{"formula": "HfIrCoAl", "sg": "F4̄3m", "case": "(110) face, d_slab = 4.3 Å", "xc": "HISS", "theoretical VBM–CBM gap [eV]": 0.00}
{"formula": "Si₄CGe₃", "sg": "P3m1", "case": "(112̄0) face, d_slab = 9.2 Å", "xc": "hybrid DFT (HSE06)", "theoretical VBM–CBM gap [eV]": 0.69}
{"formula": "ZrPd₅Ag₂", "sg": "I4/mmm", "xc": "DFT-PBEsol", "theoretical VBM–CBM gap [eV]": 0.00}
{"formula": "Mg₆S₅Se", "sg": "C2/m", "case": "(010) face, d_slab = 5.5 Å", "xc": "r²SCAN+D3(BJ)", "theoretical VBM–CBM gap [eV]": 1.17}
{"formula": "WP₄", "sg": "C2/c", "case": "(001) face, d_slab = 10.9 Å", "xc": "rMS-RPBEl", "theoretical VBM–CBM gap [eV]": 0.00}
{"formula": "Mo3Cu", "sg": "Pm-3n", "xc": "hybrid DFT (HSE06)", "theoretical VBM–CBM gap [eV]": 0.00}
{"formula": "SnSi3", "sg": "Imm2", "case": "(010) surface, 13.2 Å film, hydrogen-capped", "xc": "hybrid DFT (HSE06)", "theoretical VBM–CBM gap [eV]": 0.87}
{"formula": "Ca₄AuZn", "sg": "P4/mmm", "case": "(110) face, d_slab = 10.3 Å", "xc": "hybrid DFT (HSE06)", "theoretical VBM–CBM gap [eV]": 0.00}
{"formula": "Sc₂SiTe", "sg": "R3̄m", "case": "(101̄0) face, d_slab = 4.5 Å", "xc": "hybrid DFT (HSE06)", "theoretical VBM–CBM gap [eV]": 0.00}
{"formula": "ordered Mg₀.₂₅Hg₀.₇₅Se₀.₁₂₅S₀.₁₂₅Te₀.₇₅", "sg": "Pm", "xc": "HSEsol", "theoretical VBM–CBM gap [eV]": 0.31}
{"formula": "tetragonal GeP", "xc": "HISS", "theoretical VBM–CBM gap [eV]": 0.00, "observed": "GeP (C2/m): band gap 0.9 eV"}
{"formula": "TaMo", "case": "thin (001)-oriented layer, ~11 Å thick ({110} of the parent cubic lattice)", "xc": "hybrid DFT (HSE06)", "theoretical VBM–CBM gap [eV]": 0.00}